Computed values

GaPt₂Ni₄ (space group P1, triclinic) was studied in r²SCAN, where its volume equals 12.5 A^3/atom. CrTa₁₄Ti (space group Cmmm, orthorhombic) was studied in r²SCAN, where its volume equals 17.7 A^3/atom. Within r²SCAN, Ga₂PdLa₅ (space group Pbam, orthorhombic) is found to have a volume of 29.9 A^3/atom. Within r²SCAN, Ga₂InNi₅ (space group I4/mmm, tetragonal) is found to have a volume of 12.3 A^3/atom. Within r²SCAN, Hf4TiIn3 (space group P4/mmm) is found to have a volume of 21.1 A^3/atom. Within r²SCAN, NaB₁₃C₂ (space group Imma, orthorhombic) is found to have a volume of 7.8 A^3/atom. Within r2SCAN+U, U₃NiCs₂O₁₂ (space group R3̄m, rhombohedral) is found to have a volume of 17.1 A^3/atom. Within r2SCAN+rVV10, MnAg₂SbSe₄ (space group Pmn2₁, orthorhombic) is found to have a volume of 27.0 A^3/atom. Sr3Pt2Sn3 (space group C2/m) was studied in r²SCAN, where its volume equals 28.4 A^3/atom. BaPdSi4 (space group C2/m) was studied in r²SCAN, where its volume equals 20.5 A^3/atom. Sr2Ca3Sn4 (space group P21/c) was studied in r²SCAN, where its volume equals 32.8 A^3/atom. Within r²SCAN, Au₂Ag₂La (space group I4/mmm, tetragonal) is found to have a volume of 22.1 A^3/atom. ZnPdHf (space group P6̄2m, hexagonal) was studied in r²SCAN, where its volume equals 16.9 A^3/atom. Within r²SCAN, VO(PO4) (space group P42/mbc) is found to have a volume of 12.8 A^3/atom. Experiment gives VO(PO4) (Pnma) a volume of 11.87 Å³/atom (diffraction). Within r²SCAN, Al₂Zn₂Au₄Ba₃ (space group P3̄m1, trigonal) is found to have a volume of 27.1 A^3/atom. Within r²SCAN, RuFe₃Y₂ (space group P6₃/mmc, hexagonal) is found to have a volume of 17.1 A^3/atom. Within r2SCAN+U, Ra2NiPuO6 (space group Fm-3m) is found to have a volume of 14.8 A^3/atom. Ru₃Fe₃MgP₄ (space group P6̄m2, hexagonal) was studied in r²SCAN, where its volume equals 12.9 A^3/atom. Within r2SCAN+rVV10, PbAgAsTe₃ (space group P2₁/m, monoclinic) is found to have a volume of 28.7 A^3/atom. BaPdIn2Ge (space group I4mm) was studied in r²SCAN, where its volume equals 25.0 A^3/atom. Pt₂Pd₂La₃Ge₄ (space group Immm, orthorhombic) was studied in r²SCAN, where its volume equals 21.4 A^3/atom. CH₃CoNa₃O₇P₂ (space group P2₁/m, monoclinic) was studied in r2SCAN+rVV10, where its volume equals 11.3 A^3/atom. Within r²SCAN, Y₅La₃S₈ (space group R3̄m, rhombohedral) is found to have a volume of 22.7 A^3/atom. Within r²SCAN, V₂MgO₆ (space group P2₁, monoclinic) is found to have a volume of 11.2 A^3/atom. Experiment gives V2MgO6 (C2/m) a volume of 11.28 Å³/atom (diffraction).